{"compound": "Ca5HfMn4O15", "space_group": "R-3m", "method": "r²SCAN", "largest spin moment on one atom [μB]": 2.730}
{"compound": "FeNi₂Cl₆", "system": "atomically thin sheet", "method": "GGA-PBEsol", "largest spin moment on one atom [μB]": 3.470}
{"compound": "A-type neodymium oxide", "system": "ε_biax = +1.5% in the (0001) plane, all other strains zero", "method": "GGA-PBEsol", "largest spin moment on one atom [μB]": 2.816, "energy relative to the unstrained cell [meV/atom]": -8.153, "mean in-plane stress, positive in tension [GPa]": 4.184, "expt.": "Nd2O3 (P-3m1): ordered moment = 1.87 μB (for Nd, give or take 0.1, at 0.28 K, by neutron diffraction, on a polycrystal)"}
{"compound": "α-iron(III) fluoride", "system": "ε_biax = +3% in the (0001) plane, all other strains zero", "method": "r²SCAN", "largest spin moment on one atom [μB]": 4.204, "expt.": "unstrained FeF3 (rhombohedral, R-3c): ordered moment = 4.45 μB (for Fe, neutron diffraction)"}
{"compound": "Na2MnTlF7", "space_group": "Ima2", "method": "r²SCAN", "largest spin moment on one atom [μB]": 4.520}
{"compound": "CeZn₅", "space_group": "P6/mmm", "system": "-1.2% (11-20) biaxial strain", "method": "GGA-PBEsol", "largest spin moment on one atom [μB]": 0.436, "energy relative to the unstrained cell [meV/atom]": 2.607, "mean in-plane stress, positive in tension [GPa]": -1.853}
{"compound": "Ba₃YFeO₆", "space_group": "R-3c", "method": "PBE+U", "largest spin moment on one atom [μB]": 4.230}
{"compound": "Fe4Zr4Ge7", "space_group": "Fmmm", "method": "GGA-PBE", "largest spin moment on one atom [μB]": 1.440}
{"compound": "VMoO₅ (vanadyl molybdate)", "system": "atomically thin sheet, +2% in-plane uniaxial strain perpendicular to the shortest lattice vector", "method": "r²SCAN", "remark": "doubtful", "largest spin moment on one atom [μB]": 0.628}
{"compound": "NiO (nickel oxide)", "space_group": "R-3m", "system": "sheared by +1.8% between the [1-100] and [0001] axes", "method": "GGA-PBEsol", "largest spin moment on one atom [μB]": 1.263, "energy relative to the unstrained cell [meV/atom]": 0.906, "shear stress [GPa]": 1.852, "expt.": "unstrained NiO (NaCl type, rhombohedrally distorted, R-3m): ordered moment = 1.8 μB (for Ni)"}
{"compound": "MnZnO₂", "space_group": "Pmc2₁", "system": "-3% (001) biaxial strain", "method": "SCAN", "largest spin moment on one atom [μB]": 4.453}
{"compound": "MnCdCl₄", "system": "atomically thin sheet, lattice fixed to that of MgCdCl₄", "method": "HSE", "largest spin moment on one atom [μB]": 4.555}
{"compound": "Ba4NbV6O16", "space_group": "I-43m", "method": "PBE+U", "largest spin moment on one atom [μB]": 1.770}
{"compound": "CsKMnF₆", "space_group": "F-43m", "system": "lattice fixed to that of CsRbMnF₆", "method": "PBE+U", "largest spin moment on one atom [μB]": 2.937}
{"compound": "CuF₂ (copper(II) fluoride)", "system": "atomically thin sheet", "method": "HSE", "largest spin moment on one atom [μB]": 0.809}
{"compound": "NbMoO₅", "space_group": "Amm2", "system": "+1% (010) biaxial strain", "method": "GGA-PBEsol", "remark": "doubtful", "largest spin moment on one atom [μB]": 0.434}